Simulation summary

Experimentally, LaGaO3 (Pnma) has a band gap of 4.4 eV, a band gap of 4.4 eV (orthorhombic perovskite) and a density of 7.208 g/cm³ (perovskite, from unit-cell volume). According to HSE, orthorhombic LaGaO3 (Pnma) has a calculated direct gap Eg^dir of 5.56 eV, a calculated Eg (with SOC) of 5.45 eV, a mass per unit volume of 7.23 g cm⁻³ and a signed distance to the hull of all other phases (positive above) of 14 meV/atom.